tetragonal ZrFe4Al8 in I4/mmm | PBE | average volume per atom: 14.1 Å³ per atom
rhombohedral Ge2InSbSe5 in R3m | r2SCAN+rVV10 | average volume per atom: 25.1 Å³ per atom
SnGeSi2O8 in Pm, +2% biaxial strain in the (010) plane | SevenNet-0 (machine-learned potential) | average volume per atom: 9.8 Å³ per atom
trigonal GeBiSb3Se7 in P3m1 | r2SCAN+rVV10 | average volume per atom: 26.6 Å³ per atom
PbMgS2 in R3m, at 4 GPa | LDA | average volume per atom: 24.9 Å³ per atom
orthorhombic Fe6Co5Ni in Cmmm, +1% biaxial strain in the (100) plane | PET-OMat-S (machine-learned potential) | average volume per atom: 11.5 Å³ per atom
rhombohedral Ca2AsI in R-3m | PBE | average volume per atom: 31.7 Å³ per atom [expt.: volume = 31.10 Å³/atom (diffraction)]
BeZnSi2P4 in I-4, at 4 GPa | PBE | average volume per atom: 17.3 Å³ per atom